Simulation summary

Cu1 N2 Zr4 in Cmcm by DFT-r2SCAN -> average volume per atom 15.3 Å³/atom
Pt8(SO4)7(SeO4) in C2 by DFT-HSE06 -> calculated SOC-corrected band gap 3.58 eV, crystal density 5.39 g cm⁻³, decomposition energy ΔE_d (compound minus competing phases) 35 meV/atom
Ag1 Al4 Cu15 (115) in P4/mmm by DFT-r2SCAN -> electron work function 4.84 eV
pyrochlore Y₂Ge₂O₇ (110) in Fd-3m by DFT-r2SCAN (remark: may be polar) -> surface energy 1.67 J/m²
Th2HgPb5 in Pbam, (041) surface by DFT-r2SCAN -> surface energy 0.57 J/m²
La2SbN in P21/m by DFT-r2SCAN -> net spin moment 0.00 μB per atom
Ga3 O14 Sb1 Si2 Sr3 in P321, pH: 7 by a Pourbaix diagram (r2SCAN, with tabulated energies of ions and oxides) -> thermodynamic driving force for aqueous decomposition at pH 7 and a potential of 1.23 V 0.05 eV per atom, dissolved plus gaseous atom fraction on an O- and H-free basis (pH = 7, E = 1.23 V) 56 %, volume ratio of oxygen-containing solid products to the parent phase at pH 7 and 1.23 V 0.4
Mg2RhZn3 in R-3m, (11-23) surface by DFT-r2SCAN -> electron work function 4.11 eV